Simulation summary

Q: What does LDA give for cubic double perovskite Ba$_{2}$CaOsO$_{6}$ (pressure: 6 GPa)?
A: The magnetization M is 0.07 Bohr magnetons per atom.

Task: estimate the PBEsol result for orthorhombic ZrO$_{2}$ (space group Pbcn).
Answer: average high-frequency dielectric constant 5.165 and polarization-averaged long-wavelength refractive index 2.273
In experiments on ZrO2 (phase not stated), the electronic permittivity is 4.8 (from refractive index squared) and the refractive index is 2.2 (mean index).

Task: estimate the r2SCAN result for hexagonal TaNbP$_{2}$ (space group P$\bar{6}$m2) (pressure: 4 GPa).
Answer: frequency of the lowest Γ-point optical mode (negative values denote imaginary frequencies) 191.3 cm^-1

Q: What does PET-OMat-S (machine-learned potential) give for trigonal RhNi$_{2}$ (space group P$\bar{3}$m1)?
A: The E$_{f}$ is 0.06 eV atom⁻¹.

Q: What does LDA give for AlInGa2S6 (space group R3) (+1.5% uniaxial strain along [11-20])?
A: The reciprocal of the direction-averaged inverse hole effective mass is 0.585 m₀, the strain energy E$_{s}$ is 1.386 meV atom⁻¹ and the uniaxial stress (tension positive) is 1.682 GPa.

Task: estimate the LDA result for orthorhombic In$_{2}$TeS (space group Fmmm) (under +1.2% shear between [100] and [010]).
Answer: strain energy E$_{s}$ 0.069 meV atom⁻¹ and σ$_{shear}$ 0.084 GPa

Q: What does PBE give for Ni5Cu3Sn4 (space group P3m1) (remark: doubtful: it includes the strain energy of another functional's geometry)?
A: The E$_{f}$ is -0.03 eV atom⁻¹.

Q: What does PBE give for orthorhombic HfSi$_{5}$C$_{4}$Ge$_{2}$ (space group Pmm2) (biaxial ε$_{∥}$ = -1.6%, (100) plane)?
A: The V/N is 14.2 Å³ per atom.

Q: What does PBEsol give for tetragonal CrHfCN (space group P4/mmm)?
A: The magnetization M is 0.56 Bohr magnetons per atom.

Q: What does PBE give for tetragonal FeCo$_{7}$ (space group P4/mmm)?
A: The unit-cell parameter a is 2.489 Å, the length of lattice vector c is 14.19 Å, the theoretical density is 8.851 g/cm³, the average nearest-neighbour interatomic distance is 2.472 Å, the minimum distance from Co to its nearest neighbors is 2.460 Å and the largest Co–ligand distance in the first coordination shell is 2.552 Å.

Task: estimate the PBE result for MgZnO2 (space group R3m) (-4.5% biaxial strain in the (0001) plane).
Answer: out-of-plane strain normal to (0001) 3.166 %

Q: What does r2SCAN give for TiSiC2 (space group P3m1)?
A: The E$_{f}$ is -0.26 eV atom⁻¹.

Task: estimate the PW91 result for orthorhombic MnFePtNi$_{5}$ (space group Immm).
Answer: magnetization M 1.21 Bohr magnetons per atom

Task: estimate the SevenNet-0 (machine-learned potential) result for rhombohedral Ti$_{3}$Ru$_{8}$Al (space group R3m).
Answer: V/N 15.4 Å³ per atom

Q: What does PBE give for tetragonal Nb$_{2}$S$_{5}$ (space group I4/mmm)?
A: The V/N is 34.7 Å³ per atom.

Task: estimate the PBE result for monoclinic Ge$_{8}$Si$_{7}$C (space group Cm) (-0.8% [001] uniaxial strain).
Answer: DOS within ~0.4 eV of E$_{F}$ 0.075 states/eV per atom

Task: estimate the LDA result for Na3AgO (space group Pm-3m) (-1.6% biaxial strain in the (001) plane).
Answer: strain energy E$_{s}$ 2.689 meV atom⁻¹ and ⟨σ$_{∥}$⟩ (tension positive) -1.439 GPa

Q: What does PBE give for Cs4HfPbCl12 (space group R-3m) (remark: doubtful)?
A: The reciprocal of the direction-averaged inverse hole effective mass is 2.261 m₀.

Task: estimate the PBE result for tetragonal ScGaAl$_{2}$N$_{4}$ (space group P4mm) (remark: doubtful).
Answer: total (electronic + ionic) dielectric constant 53.2

Task: estimate the r2SCAN result for tetragonal Zr$_{3}$HfO$_{8}$ (space group P4/mmm).
Answer: unit-cell parameter a 3.593 Å, length of lattice vector c 10.16 Å, theoretical density 7.342 g/cm³, average nearest-neighbour interatomic distance 2.199 Å, minimum distance from Hf to its nearest neighbors 2.194 Å and largest Hf–ligand distance in the first coordination shell 2.194 Å

Q: What does PBE give for hexagonal RbAlSiO$_{4}$ (space group P6$_{3}$) (+3% [11$\bar{2}$0] uniaxial strain)?
A: The strain energy E$_{s}$ is 3.751 meV atom⁻¹ and the uniaxial stress (tension positive) is 2.776 GPa.

Task: estimate the r2SCAN result for orthorhombic Re$_{3}$B (space group Cmcm).
Answer: V/N 12.3 Å³ per atom
Experiment gives Re3B (Cmcm) a volume of 12.21 Å³/atom (diffraction).

Q: What does PET-OMat-S (machine-learned potential) give for cubic ZnO (space group F$\bar{4}$3m)?
A: The B$_{0}$ is 128 GPa.
Experiment gives ZnO (wurtzite, P63mc) a bulk modulus of 142.6 GPa (x-ray diffraction under pressure).

Task: estimate the AM05 result for tetragonal Ba$_{2}$ScNbO$_{6}$ (space group P4/mmm) (remark: doubtful: it includes the strain energy of another functional's geometry).
Answer: E$_{f}$ -3.22 eV atom⁻¹

Q: What does SevenNet-0 (machine-learned potential) give for monoclinic HfCo$_{2}$PdSi$_{4}$ (space group Pm) (biaxial ε$_{∥}$ = -2.25%, (010) plane)?
A: The V/N is 13.8 Å³ per atom.

Q: What does rev-vdW-DF2 give for AlB2-type YB$_{2}$ (space group P6/mmm)?
A: The V/N is 12.0 Å³ per atom.
Experiment gives it a volume of 11.98 Å³/atom (diffraction).

Task: estimate the GFN1-xTB (tight binding) result for Mo6PbS8 (space group R-3).
Answer: V/N 19.8 Å³ per atom
Experiment gives it a volume of 18.63 Å³/atom (diffraction).

Q: What does PET-OMAD-S (machine-learned potential) give for cubic SrTiO$_{3}$ (space group Pm$\bar{3}$m) (biaxial ε$_{∥}$ = -3%, (111) plane)?
A: The strain energy E$_{s}$ is 25.05 meV atom⁻¹ and the ⟨σ$_{∥}$⟩ (tension positive) is -11.85 GPa.

Task: estimate the PBEsol result for L12 VPt$_{3}$ (biaxial ε$_{∥}$ = -1.5%, (111) plane).
Answer: calculated energy band gap 0.00 eV

Task: estimate the PBE+D3(BJ) result for Tl2SbBi (space group P4/mmm).
Answer: DOS within ~0.2 eV of E$_{F}$ 0.460 states/eV per atom, Voigt–Reuss–Hill shear modulus 17.90 GPa and Young's modulus (Voigt–Reuss–Hill average) 47.24 GPa

Task: estimate the PET-MAD-S 1.6 (machine-learned potential) result for monoclinic HfZrTa$_{2}$O$_{8}$ (space group Pm) (-4.5% [100] uniaxial strain).
Answer: strain energy E$_{s}$ 10.27 meV atom⁻¹ and uniaxial stress (tension positive) -7.881 GPa

Q: What does PBEsol give for trigonal RhCo$_{2}$ (space group P$\bar{3}$m1) (biaxial ε$_{∥}$ = +1%, (0001) plane)?
A: The unit-cell parameter a is 2.595 Å, the length of lattice vector c is 12.14 Å, the theoretical density is 10.36 g/cm³, the average nearest-neighbour interatomic distance is 2.463 Å, the minimum distance from Co to its nearest neighbors is 2.417 Å and the largest Co–ligand distance in the first coordination shell is 2.595 Å.